At the LAK level, W3Pt (Pm-3m) shows a V/N of 15.8 Å³/atom.

At the DFT-PBEsol level, gadolinium orthogallate (R3c) shows a V/N of 11.2 Å³/atom.

Measurements on unstrained NbAs (I41md) find a volume of 17.39 Å³/atom (diffraction). At the SevenNet-l3i5 (machine-learned potential) level, niobium monoarsenide (I4$_1$md) ([001] axis strained uniaxially by +2.4%) shows a V/N of 18.0 Å³/atom.

At the revPBE level, Ru3NiSi8 (Cmmm) (remark: doubtful: it relaxed to a cell whose proportions differ from the given one's by over 8%) shows a V/N of 14.9 Å³/atom.